Calculations on HfIn2N2 (R-3m) with LDA yield a volume of 17 Å^3/atom.
Calculations on AlIn3NP2As (Pm) with r2SCAN yield a density ρ of 4.993 g/cm³, a mean NN distance of 2.328 angstrom, a lattice constant a of 6.488 angstrom, a unit-cell edge length b of 3.851 angstrom, a length of lattice vector c of 6.956 angstrom and a conventional unit-cell parameter β of 91.58 deg.
Calculations on zinc silicon arsenide (ZnSiAs2) (Pna21) with PBEsol (remark: doubtful) yield a mean high-frequency relative permittivity of 12.50 and a polarization-averaged long-wavelength refractive index of 3.536. Experiment gives ZnSiAs2 (I-42d) an electronic permittivity of 10.475 (along c) and a refractive index of 3.1 (experimental value quoted from a compilation).
Calculations on Al2AsIn2N3 (Pmm2) with r2SCAN+rVV10+SOC yield a volume of 15 Å^3/atom.
With PET-MAD-S 1.6 (machine-learned potential), we obtain for Cu4MgTi (F-43m) a Voigt–Reuss–Hill shear modulus of 54.85 GPa, a polycrystalline Young's modulus (Hill) of 142.7 GPa, a stiffness matrix element C11 of 168.7 GPa, a stiffness matrix element C12 of 95.09 GPa, a stiffness matrix element C44 of 71.64 GPa and a Poisson's ratio (Voigt–Reuss–Hill average) of 0.301.
Calculations on SbNS2F6 (C2/m) with r2SCAN+D3(BJ) yield a d_max from F to its first coordination shell of 1.897 angstrom.
Calculations on In7P3As4 (R3m) with GAM yield a theoretical direct gap E_g,dir of 0.176 eV.
With MS-B86bl, we obtain for barium monosilicide (BaSi) (Cmcm) a D(E) averaged from about 0.2 eV below to about 0.2 eV above E_F of 0.237 states/eV per atom.
Calculations on Sr4PbO5 (I4) with TM (remark: doubtful) yield a hole effective mass (harmonic mean over directions) of 0.752 m₀.
With r2SCAN, we obtain for FeNb2 (P-3m1) (external pressure of 2.5 GPa) a D(E) averaged from about 0.2 eV below to about 0.2 eV above E_F of 0.505 states/eV per atom.
Calculations on Ti4TaCu3 (P4/mmm) with AM05 yield an E_form of 0.0 eV per atom.
With r2SCAN+D3(BJ), we obtain for PbS2 (R-3m) (remark: doubtful: it relaxed to a cell whose proportions differ from the given one's by over 8%; without LO-TO splitting) a top zone-centre optical mode of 284 1/cm.
With rVV10, we obtain for InSiTe3 (R-3) a Voigt–Reuss–Hill shear modulus of 13.44 GPa, a polycrystalline Young's modulus (Hill) of 34.68 GPa, a stiffness matrix element C11 of 67.93 GPa, a stiffness matrix element C12 of 24.54 GPa, a stiffness matrix element C13 of 12.94 GPa and a stiffness matrix element C33 of 32.47 GPa.
With PBEsol, we obtain for delta′-NbN (P63/mmc) (+0.75% uniaxial strain along [1-100]) (remark: without LO-TO splitting) a top zone-centre optical mode of 658 1/cm.
Calculations on Nb3Al5 (Pmmm) with r2SCAN yield an electron-phonon coupling constant λ of 0.460 and an electronic mean free path at T = 300 K of 6.646 nm.
With HSE06, we obtain for NbO8Si2Y (I-4m2) a theoretical VBM–CBM gap of 4.2 eV.
Calculations on Al3BN2P2 (P-4m2) with BEEF-vdW (remark: doubtful) yield an electron effective mass of 0.44 m₀.
With CHGNet 0.3.0+D3(BJ) (machine-learned potential), we obtain for SeTe2 (P63mc) (external pressure of 3 GPa) a wavenumber of the lowest-lying optical phonon at the Brillouin zone centre (negative if imaginary) of -36.26 1/cm.
With PBEsol, we obtain for CaNaP (F-43m) (remark: doubtful) a hole effective mass (harmonic mean over directions) of 3.340 m₀.
With HSE06, we obtain for AuMgPd (I4mm) (remark: doubtful: it includes the strain energy of another functional's geometry) an E_form of -0.6 eV per atom.
Calculations on AlCZr3 (Pm-3m) with LDA yield a D(E) averaged from about 0.2 eV below to about 0.2 eV above E_F of 0.438 states/eV per atom.
Calculations on O6Ra2TeZn (Fm-3m) with revTPSS yield a theoretical direct gap E_g,dir of 0.697 eV.
With r2SCAN, we obtain for O4Pd3 (Cmmm) a D(E) averaged from about 0.4 eV below to about 0.4 eV above E_F of 0.450 states/eV per atom and a highest phonon frequency at q = 0 for the cell used in the calculation of 549.0 1/cm.
With WC, we obtain for CoIn (Pm-3m) a total magnetic moment per atom of 0.2 μB per atom.